First-principles data

According to DFT (r2SCAN), Zr4Nb2CN5 (P-3m1) has a DOS within ~0.4 eV of EF of 0.259 states/eV per atom.

According to DFT-PBEsol, a freestanding sheet of nickel metavanadate (remark: doubtful) has an electron effective mass m* of 3.31 mₑ.

According to DFT-PBEsol, Zr2SiGe (Pmmm) has a volume per atom of 18 Å³/atom.

According to DFT (r2SCAN), In3GaAs4 (Cm) (remark: doubtful: the gap is so narrow that the bands may be crossed or inverted) has a calculated direct gap Eg,dir of 0.100 eV. When In3GaAs4 (alloy, F-43m) is measured, the band gap is 0.57 eV (13 K, photoluminescence).